According to PBE, tetragonal Re₂Zn in #139 has a theoretical band gap of 0.00 eV.
At the LDA level, monoclinic PtCu₅ in #12 (uniaxially strained by +1% along [001], zero transverse strain) shows a theoretical band gap of 0.00 eV.
According to RPBE, monoclinic Al₂PAs in #6 (under uniaxial strain of -0.8% in the [010] direction) has a theoretical band gap of 1.33 eV.
Measurements on RuSi (P213) find a band gap of 0.26 eV (electrical transport). At the HSE06@PBE level, FeSi-type RuSi (remark: doubtful: the step to a band edge, which was taken from another method's bands, may not hold here) shows a theoretical band gap of 0.51 eV.